Calculated properties

| formula | space group | case | experiment | method | remark | result |
|---|---|---|---|---|---|---|
| KBiO2 | R-3m | - | KBiO2 (C2/c): volume 18.92 Å³/atom (diffraction) | BLYP | - | volume 19 Å³ per atom |
| TiHfGe2Si2 | C2 | - | - | optB88-vdW | - | density of states within about 0.2 eV of the Fermi level 0.357 states/eV per atom |
| W3TaS8 | Cm, #8 | -2% biaxial strain in the (100) plane | - | PBE+D3(BJ) | - | lattice constant a 12.10 Å; lattice constant b 3.135 Å; lattice constant c 10.87 Å; density 8.051 g/cm³; mean distance to the nearest neighbour 2.400 Å; shortest distance from Ta to its first shell of neighbours 2.426 Å |
| TiMoN2 | P63/mmc | +1% biaxial strain in the (0001) plane | - | r²SCAN | - | density of states within about 0.2 eV of the Fermi level 0.597 states/eV per atom |
| CoCl2 | - | sheet | - | LDA (VWN)+U | - | net moment 1.0 μB per atom |
| tennantite (Cu12As4S13) | - | -1% biaxial strain in the (001) plane | unstrained Cu12As4S13 (I-43m): volume 18.24 Å³/atom (diffraction) | GGA-PBEsol | - | volume 17 Å³ per atom |
| ordered Sn0.5Ge0.5Se | Cmc21, #36 | - | - | optB88-vdW | - | energy of formation -0.4 eV per atom |
| Cr4ZrN5 | R-3m, #166 | - | - | r²SCAN | - | net moment 1.1 μB per atom |
| ordered SrZr0.5Ti0.5O3 | P4mm, #99 | - | - | r²SCAN+rVV10 | - | energy of formation -3.5 eV per atom |
| WHfSe2Te2 | P3m1, #156 | - | - | rVV10 | - | volume 26 Å³ per atom |
| Zr4CoNi3Si4 | Pm | - | - | GGA-PBE | - | density 6.568 g/cm³; mean distance to the nearest neighbour 2.478 Å; lattice constant a 6.491 Å; lattice constant b 3.814 Å; lattice constant c 7.274 Å; β of the conventional cell 90.11 ° |
| PbCd2SSe2 | P-3m1 | +3.6% biaxial strain in the (0001) plane, other dimensions held | - | GGA-PBE | without LO-TO splitting | top optical phonon 177 cm⁻¹ |
| MoVSi | P-62m, #189 | at 3 GPa | - | optB88-vdW | - | theoretical band gap 0.0 eV |
| ordered Ga0.25Al0.75N | Cm, #8 | -1% biaxial strain in the (001) plane | - | PET-OMAD-S (machine-learned potential) | - | volume 11 Å³ per atom |
| GaAgSSe | Pc, #7 | P1 order with 50% unlike pairs | - | GGA-PBE | - | hole mass (harmonic mean over directions) 0.208 m_e; energy relative to the I212121 order 3.571 meV/atom |
| ScIn3O6 | R3, #146 | - | - | GGA-PBE | doubtful | hole mass (harmonic mean over directions) 2.037 m_e |
| Al2Cu2Ti3 | I4mm, #107 | -4.5% biaxial strain in the (001) plane | - | EAM (force field) | doubtful: it relaxed to a cell whose proportions differ from the given one's by over 8% | volume 16 Å³ per atom |
| Ba3Eu2Nb4O15 | P-3m1 | - | - | PBE+U | - | energy of formation -3.3 eV per atom |
| ZnMg5O6 | P2/m, #10 | -1.2% uniaxial strain along [001] | - | SevenNet-l3i5 (machine-learned potential) | - | energy relative to the unstrained cell 1.111 meV/atom; uniaxial stress, positive in tension -3.069 GPa |
| InPt5P | P4/mmm, #123 | - | - | SCAN | - | theoretical band gap 0.0 eV |
| ordered Ba0.5Sr0.5ZrO3 | Amm2, #38 | +1.5% biaxial strain in the (010) plane | - | PET-OMat-S (machine-learned potential) | - | volume 15 Å³ per atom |
| Nb2CO | P-6m2, #187 | - | - | GGA-PBE | - | volume 11 Å³ per atom |
| Co4Mn3 | R-3m, #166 | - | - | MEAM (force field) | - | lowest optical phonon at the zone centre (negative if imaginary) 55.53 cm⁻¹ |
| Zn2MgBe2O5 | Cm, #8 | -3% biaxial strain in the (001) plane | - | GGA-PBEsol | doubtful | hole mass (harmonic mean over directions) 1.549 m_e |